PET-OMat-S (machine-learned potential) predicts that the (11-20) surface of GaAlNP in P3m1 (8.7 Å film) has a surface formation energy of 0.37 J m⁻².

PBE predicts that rhombohedral Al2InGaO6 in R3 (remark: doubtful) has a hole effective mass mh* harmonically averaged over directions of 1.655 m₀.

PBEsol predicts that the (0001) face of beta-Si3N4 (7.3-Å-thick slab) has a surface formation energy of 2.88 J m⁻². Experiment gives Si3N4 (phase not stated) a mean surface energy of 1.8 J/m² (clean powder surface).

PBEsol gives the (001) face of TiO2(B) (6.3-Å-thick slab) a VBM depth below vacuum of 6.92 eV. Measurements on TiO2 (P42/mnm) find an ionisation energy of 7.36 eV (single crystal, (001) face, photoelectron spectroscopy).

LDA predicts that perovskite CaMnO3 in Pnma (remark: not the ground state) has a theoretical Eg of 0.21 eV. In experiments on CaMnO3 (Pnma), the optical gap is 1.55 eV (at room temperature, from the onset of optical conductivity).

PBE predicts that monoclinic CaSb2 in P21/m has a DOS within ~0.2 eV of EF of 0.335 states/eV per atom.

HSE06 predicts that cubic Mg3As2 in Pn-3m has a theoretical Eg of 1.43 eV. Experimentally, Mg3As2 (cubic, Ia-3) has a band gap of 2.6 eV.

PBE+rVV10L gives rhombohedral GaAsP2Se6 in R3 (remark: doubtful: it includes the strain energy of another functional's geometry) a formation energy from the elements of -0.08 eV/atom.

LAK gives GaNb4Se8 in F-43m a DOS within ~0.4 eV of EF of 0.447 states/eV per atom.

PBE+D3(BJ) predicts that the Br_Se defect (site 5 of 7) in trigonal Ta2W2Se7Te in P3m1 (1 of 21 replaced) has a DOS within ~0.4 eV of EF of 0.433 states/eV per atom.

PBEsol predicts that orthorhombic W2MoSi6 in C222 has a bulk elastic modulus of 230 GPa.

revPBE+D3 predicts that Al3BP4 in P-43m has a bulk elastic modulus of 100 GPa.

r²SCAN predicts that the V_O⁰ defect (site 4 of 8) in monoclinic HfZr2TiO8 in Pm (pure-element reservoirs, 24-atom supercell) (remark: doubtful: it includes the strain energy of another functional's geometry) has a formation energy of 5.02 eV.

LAK predicts that a neutral Si vacancy in Pd6GeSi2 in P31m (27-atom cell, from the pure elements) (remark: doubtful: it includes the strain energy of another functional's geometry) has a formation energy of 0.52 eV.

PBE predicts that the (010) surface of TiSnO4 in Cmmm (6.7 Å film) has an average nearest-neighbour interatomic distance of 1.962 angstrom, a geometric slab thickness excluding atomic radii of 6.040 angstrom and a minimum nearest-neighbour distance of 1.852 angstrom.

r²SCAN gives a (100) thin film of KAlF4 (thickness: approx. 7 Å, indexing: ordered cell, substitution: Br for outermost F) a CBM depth below vacuum of 2.07 eV.

LDA gives the P_O defect in tetragonal Na4OBr2 in I4/mmm (1 of 5 replaced) a net spin magnetization integrated over the cell of 1 Bohr magnetons and a maximum local spin moment of 0.428 Bohr magnetons.

PBEsol gives rhombohedral WMoN in R3m a formation energy from the elements of -0.32 eV/atom.

MACE-MPA-0 (machine-learned potential) predicts that trigonal Cu2InAlO4 in P-3m1 has an elastic modulus C44 of 23.81 GPa.

revPBE gives the (0001) surface of hcp Gd in P63/mmc (8.7 Å film) a work function φ of 3.23 eV. In experiments on the (0001) surface of Gd (P63/mmc), the work function is 3.3 eV ((0001) face).

r²SCAN gives the V_Mg⁰ defect in γ-Mg2GeO4 (28 atoms per supercell) a theoretical width of the largest electronic gap close to EF of 3.364 eV and a theoretical energy gap between occupied and unoccupied states of 0.000 eV. Measurements on Mg2GeO4 (spinel, Fd-3m) find an optical gap of 5.1 eV (film, spectroscopic ellipsometry).

PBEsol gives tetragonal YRh2Si2 in I4/mmm a theoretical Eg of 0.00 eV.

PBEsol predicts that the (010) face of orthorhombic Pd4Ni2Si3 in Amm2 (10.6-Å-thick slab) has a surface formation energy of 2.14 J m⁻².

LAK gives B substituting for Sn in Mg2SnGeO6 in R3 (1 in 4) a net spin magnetization integrated over the cell of 1 Bohr magnetons and a maximum local spin moment of 0.244 Bohr magnetons.

PW91 predicts that orthorhombic Cd2Zn2SnGeO8 in Pmm2 (remark: doubtful) has a hole effective mass mh* harmonically averaged over directions of 2.699 m₀.

PBE gives the (100) face of orthorhombic AuInAsCl in Pmn21 (8.1-Å-thick slab) a CBM depth below vacuum of 4.91 eV.

PBE+rVV10L gives the (10-10) face of rhombohedral AlCu in R-3m (6.3-Å-thick slab) a work function φ of 4.34 eV.

PET-OMAD-S (machine-learned potential) gives monoclinic In2GaAlP4 in Pm a mean atomic volume of 22.8 Å³/atom.

LDA gives rhombohedral InAlCTe in R3m a hole effective mass mh* harmonically averaged over directions of 0.209 m₀.

rSCAN gives the (001) face of scheelite-type BaWO4 (6.5-Å-thick slab) a VBM depth below vacuum of 7.23 eV.

PBEsol predicts that rhombohedral WTiC2 in R-3m has a lattice constant a of 3.043 angstrom, a length of lattice vector c of 14.98 angstrom, a volumetric mass density of 10.61 g/cm3, an average nearest-neighbour interatomic distance of 2.152 angstrom and a minimum nearest-neighbour distance of 2.149 angstrom.

r²SCAN+D3(BJ) gives an isolated sheet of 2H-WSSe in P63mc (layer count 1) a theoretical minimum vertical band gap of 1.843 eV. Measurements on WSSe (alloy, P63/mmc) find an optical gap of 1.77 eV (1 layer, micro-photoluminescence peak).